{"compound": "monoclinic AlB5N3P3", "space_group": "No. 8", "method": "r2SCAN", "calculated band gap [eV]": 0.00}
{"compound": "hexagonal RuGa2Al6", "space_group": "No. 189", "method": "HSE03+SOC", "calculated band gap [eV]": 0.00}
{"compound": "rhombohedral CoPtCu5", "space_group": "No. 160", "system": "+2.4% biaxial strain parallel to (0001)", "method": "HSEsol", "calculated band gap [eV]": 0.00}
{"compound": "PbBiPO6", "space_group": "P312", "method": "LMBJ", "calculated band gap [eV]": 1.77}
{"compound": "tetragonal ordered InAs0.5Sb0.5", "space_group": "No. 129", "system": "P4/nmm starting geometry", "method": "r2SCAN", "calculated band gap [eV]": 0.00, "experimental value": "InAs0.5Sb0.5 (alloy, zinc blende, F-43m): band gap 0.11 eV (film, 5 K, magneto-infrared transmission)"}
{"compound": "monoclinic Ti3SnO8", "space_group": "No. 3", "system": "-0.75% strain applied along the [100] axis", "method": "r²SCANh", "calculated band gap [eV]": 3.69}
{"compound": "rhombohedral CdSe", "space_group": "No. 160", "method": "B3LYP", "calculated band gap [eV]": 1.73, "experimental value": "CdSe (phase not stated): band gap 1.73 eV (bulk macrocrystals)"}
{"compound": "rhombohedral MgTa2Pt4Zn", "space_group": "No. 166", "method": "HSE06", "calculated band gap [eV]": 0.00}
{"compound": "hexagonal Mg2RuAl", "space_group": "No. 194", "method": "HSE06", "calculated band gap [eV]": 0.00}
{"compound": "monoclinic Na2AuGaF6", "space_group": "No. 12", "system": "at the lattice parameters of Ag2AuGaF6", "method": "r2SCAN", "calculated band gap [eV]": 3.17}
{"compound": "monoclinic Pd2AlSi", "space_group": "No. 14", "method": "HSE06", "calculated band gap [eV]": 0.00}
{"compound": "tetragonal Sr4Hg5La", "space_group": "No. 123", "method": "HSE06", "calculated band gap [eV]": 0.00}
{"compound": "In6PAs5", "space_group": "R3", "method": "HSE06", "calculated band gap [eV]": 0.63}
{"compound": "monoclinic TaNb2VO10", "space_group": "No. 8", "system": "at 4 GPa", "method": "r2SCAN", "calculated band gap [eV]": 1.51}
{"compound": "triclinic ReTe2Cl12", "space_group": "No. 2", "system": "uniaxial ε_[001] = +2.4%, ε⊥ = 0", "method": "r²SCAN+rVV10", "calculated band gap [eV]": 1.37}
{"compound": "trigonal W2Ru7Co", "space_group": "No. 156", "system": "sheared by +2.25% between the [1-100] and [0001] axes", "method": "HSE06", "calculated band gap [eV]": 0.00}